Simulation summary

We ran r²SCAN, of the electrons alone on MgW3N6 in P63/mmc and found that its refractive index (RI) is 3.394 and its double refraction is 0.817. When Cd3MnS4 in P3m1 is calculated with r2SCAN, the largest atomic magnetic moment is 4.23 μB, the net magnetization is 0.00 T and the FM stabilisation energy against the most favourable competing order is -68 meV per magnetic atom. When ZnBe2MoN4 in Pc is calculated with HSE06, the computed band gap is 3.19 eV. In experiments on AgBiTe2 (rocksalt (B1), Fm-3m), the band gap is 0.3 eV. When AgBiTe2 in P3m1 is calculated with HSE06, the computed min. direct gap is 1.10 eV. When GdY2H5 in I-4m2 is calculated with r2SCAN, the V/N is 13.4 Å^3/atom. In experiments on EuCuO2 (R-3m), the volume is 16.23 Å³/atom (diffraction). When delafossite EuCuO2 is calculated with PBE, the V/N is 16.8 Å^3/atom. When SrLaCuGaO5 in Cm is calculated with r2SCAN, the formation enthalpy is -2.50 eV atom⁻¹. We ran evGW0 on tetragonal potassium tetrahydroborate and found that its computed band gap is 10.21 eV. When LuAcO3 in Imma is calculated with LDA, the net magnetic moment μ is 0.00 μB/atom. When CrVO3 in R-3 is calculated with HSE06, the computed band gap is 2.98 eV. When ordered Cs0.8Rb0.2I in I4/m is calculated with HSE06, the computed band gap is 4.86 eV. We ran r2SCAN on TiV2Ni7 in C2/m and found that its net magnetic moment μ is 0.00 μB/atom. When ordered Rb0.5K0.5GeCl3 in P21 is calculated with r²SCAN+rVV10, the V/N is 27.8 Å^3/atom. When Ti5SnC3S in R3m is calculated with r2SCAN, the bulk elastic modulus is 175 GPa. We ran r2SCAN on LiMnN in P4/nmm and found that its decomposition energy (negative if stable) is 51 meV atom⁻¹. We ran r2SCAN on Cr4FeB3 in I4/mcm and found that its ρ_calc is 6.78 g/cc, its cohesive energy E_c is 4.93 eV atom⁻¹ and its density of states at the Fermi level is 0.479 per eV per atom. We ran r2SCAN on Co2Ni in R-3m and found that its largest atomic magnetic moment is 1.92 μB, its net magnetization is 1.57 T, its magnitude of the spin polarisation P at the Fermi energy is 56 % and its FM stabilisation energy against the most favourable competing order is 69 meV per magnetic atom. We ran r2SCAN on double perovskite Sr2ScMoO6 and found that its net magnetic moment μ is 0.10 μB/atom. When strontium hexafluorozirconate in Fm-3m is calculated with PBE, the net magnetic moment μ is 0.00 μB/atom. We ran r²SCAN+rVV10 on Cs3Zn4Sb5O18 in P-1 and found that its ρ_calc is 5.55 g/cc and its cohesive energy E_c is 4.17 eV atom⁻¹. We ran r²SCAN+U+rVV10 on Tl2MnBr5 in P3 and found that its net magnetic moment μ is 0.00 μB/atom. We ran PBE on Li12Al2Si3 in R-3m and found that its formation enthalpy is -0.22 eV atom⁻¹. When Na2CoO3 in C2/m is calculated with r2SCAN, the computed min. direct gap is 0.41 eV. We ran r²SCAN+rVV10 on AlCrO3 in R3c and found that its net magnetic moment μ is 0.60 μB/atom. When LiSrCu2F7 in P1 is calculated with r2SCAN (remark: the magnetic order is undecided), the largest atomic magnetic moment is 0.76 μB, the net magnetization is 0.00 T and the FM stabilisation energy against the most favourable competing order is -24.4 meV per magnetic atom. We ran r2SCAN on TiNiP in P-62m and found that its largest atomic magnetic moment is 0.27 μB, its net magnetization is 0.14 T, its magnitude of the spin polarisation P at the Fermi energy is 23 % and its FM stabilisation energy against the most favourable competing order is 5 meV per magnetic atom. We ran PBE on V2SiS in P-6m2 and found that its formation enthalpy is -0.64 eV atom⁻¹. We ran r2SCAN on lithium orthogermanate in Cmcm (metal: Li) and found that its reduction potential vs. Li is 1.11 V, its specific capacity for the first step of reduction by lithium is 652 mAh/g, its upper limit of the electrochemical stability window vs. Li is 3.27 V and its first-step Li extraction capacity is 326 mAh/g. We ran HSE06 on BaTm2S4 in Pnma (remark: 4f levels left out) and found that its computed band gap is 2.62 eV. When γ-TiFeH2 in Cmmm is calculated with r2SCAN, the net magnetic moment μ is 0.00 μB/atom. When H3Br3O2 in P1 is calculated with optB86b-vdW, the net magnetic moment μ is 0.00 μB/atom. When AcSn2Br7 in P21/m is calculated with HSE06, the computed min. direct gap is 3.44 eV.